Crystal	Symmetry	Case	Method	Remark	Calculated bandgap energy [eV]	experiment
Mo₂WTaS₈	P3m1	-	PBEsol+SOC	-	0.00	-
GePtS₂Se₂	Imm2	-	GW (G0W0 from r²SCAN)	-	1.18	-
Bi₂AlIn	P4̄m2	in the InAlSb₂ lattice	HISS+SOC	doubtful: so small a gap may close between the k-points	0.10	-
SbAsTeSe₂	Cm	-	HSE06+D3(BJ)	-	0.76	-
MoCr7	I4/mmm	-2% biaxial strain in the (001) plane	SCAN+rVV10	-	0.00	-
Al₃ScN₄	Amm2	under 5 GPa pressure	ωB97X	-	9.22	-
SrH₂PbO₂BrCl	Cm	-	GW (G0W0 from PBEsol)	-	4.87	-
SnFBr	P4/nmm	-	HSE06	-	2.88	-
beta-TaNO	P2₁/c	-	DD-RSH-CAM	-	3.45	band gap 2.5 eV
Au₈TaZr	Cmmm	-	HSE06	-	0.00	-
Al₄In₃As₇	R3m	-	HISS+SOC	-	1.83	-
Al₂ScYN₄	R3m	(101̄0) plane strained biaxially by -1.6%	r2SCAN	-	0.61	-
NbTaHfC₃	P3m1	(112̄0) plane strained biaxially by -1.2%	PBEsol+DMFT	-	0.00	-
montroydite (mercury(II) oxide)	-	-	LDA	-	1.09	band gap 2.19 eV (powder, photoconductivity)
AuNiTi₂	P4mm	-	HSE06	-	0.00	-
TlLiBr₂	Cmcm	-	LDA	-	2.77	-
barium cyanamide (BaCN₂)	R3̄m	-	HSE06	-	4.04	-
ZrGe₂O₆	Cm	-	r²SCANh	-	5.34	-
ScNa₂SbS₄	P2/m	in the Na₂ScSbSe₄ lattice	HSE06	-	2.08	-
SnSi₃	P4̄m2	-	HSE12	-	0.95	-
HfSSe	P3m1	in the MoSSe lattice	TASK	-	0.00	-
Cu2ZnI4	I-42m	+2% uniaxial strain along [100]	HSE06	-	3.09	Cu2ZnI4 (I-42m): band gap 3.1 eV (film, optical absorption)
W2RuAl	Cmmm	-	HISS	-	0.00	-
AgCuFr₂O₄	Amm2	-	M06-SX	-	3.38	-